Calculated properties

CoPt2NiSi4 [Pm], +0.5% biaxial strain in the (001) plane / PBE / lattice constant a: 5.400 Å / lattice constant b: 3.445 Å / lattice constant c: 5.880 Å / density: 9.414 g/cm³ / mean distance to the nearest neighbour: 2.328 Å / shortest distance from Co to its first shell of neighbours: 2.286 Å
NaCl-type SrS / PBE / lattice constant a: 6.062 Å / density: 3.569 g/cm³ / mean distance to the nearest neighbour: 3.031 Å / shortest distance from S to its first shell of neighbours: 3.031 Å / longest distance from S to its first shell of neighbours: 3.031 Å; vs expt.: a = 6.02 Å, density = 3.643 g/cm³